Simulation summary

We ran DFT-HSE06 on AlB4P3As2 (#160) and found that its calculated band gap is 0.96 eV.

When Ga7As3Sb4 (#146) is calculated with PET-MAD-S 1.6 (machine-learned potential), the energy of formation is -0.31 eV per atom.

We ran MS-PBEl on LaSiBi2 (#123) (cell parameters taken from LaGeBi2) (remark: doubtful) and found that its density of states within about 0.2 eV of the Fermi level is 0.628 states/eV per atom and its mean Fermi velocity is 6.891 10⁵ m/s.

When ordered Ti0.25Zr0.75Pt (#47) is calculated with vdW-DF3-opt2, the volume is 17.9 Å³ per atom.

When PAt3 (#148) is calculated with TASK, the hole mass (harmonic mean over directions) is 0.822 m_e.

We ran PET-OMAD-S (machine-learned potential) on ZrTiSnS6 (#156) (remark: doubtful: it includes the strain energy of another functional's geometry) and found that its energy of formation is -1.10 eV per atom.

When C14H12Cl6Si2 (#2) (under 0.5 GPa) is calculated with r²SCAN+D3(BJ), the volume is 12.6 Å³ per atom. Measurements on C14H12Cl6Si2 (P-1) at ambient pressure find a volume of 13.78 Å³/atom (293 K, diffraction).

When InGa4AlN6 (#143) (-1.5% uniaxial strain parallel to [0001]) is calculated with DFT-r2SCAN, the volume is 11.8 Å³ per atom.

When BaSiS3 (#12) is calculated with PET-OMat-S (machine-learned potential), the lowest optical phonon at the zone centre (negative if imaginary) is 51.70 cm⁻¹.

When anatase-type SnO2 (I41/amd) is calculated with r²SCAN+SOC (remark: doubtful), the hole mass (harmonic mean over directions) is 2.905 m_e.

We ran DFT-PBEsol on LaYTa2O8 (#5) and found that its calculated band gap is 3.91 eV.

When Y3PSb2 (#164) (biaxial ε∥ = +0.75%, (0001) plane) is calculated with AM05, the density of states within about 0.2 eV of the Fermi level is 0.180 states/eV per atom, the energy relative to the unstrained cell is 0.942 meV/atom and the mean in-plane stress, positive in tension is 0.802 GPa.

We ran DFT-PBEsol on FePtF6 (#163) (antiferromagnetic order between adjacent (0001) planes) and found that its density of states within about 0.4 eV of the Fermi level is 0.644 states/eV per atom, its largest spin moment on one atom is 3.617 μB and its energy relative to the ferromagnetic start is 156.2 meV per Fe atom.

When LaAl4ScO9 (#8) is calculated with DFT-r2SCAN (remark: doubtful: it includes the strain energy of another functional's geometry), the energy of formation is -3.32 eV per atom.

We ran AM05 on Ti2P (#62) (remark: doubtful: it includes the strain energy of another functional's geometry) and found that its energy of formation is -1.19 eV per atom.

When KCrOsO6 (#149) is calculated with PET-OMat-S (machine-learned potential) (remark: without LO-TO splitting), the top optical phonon is 776 cm⁻¹.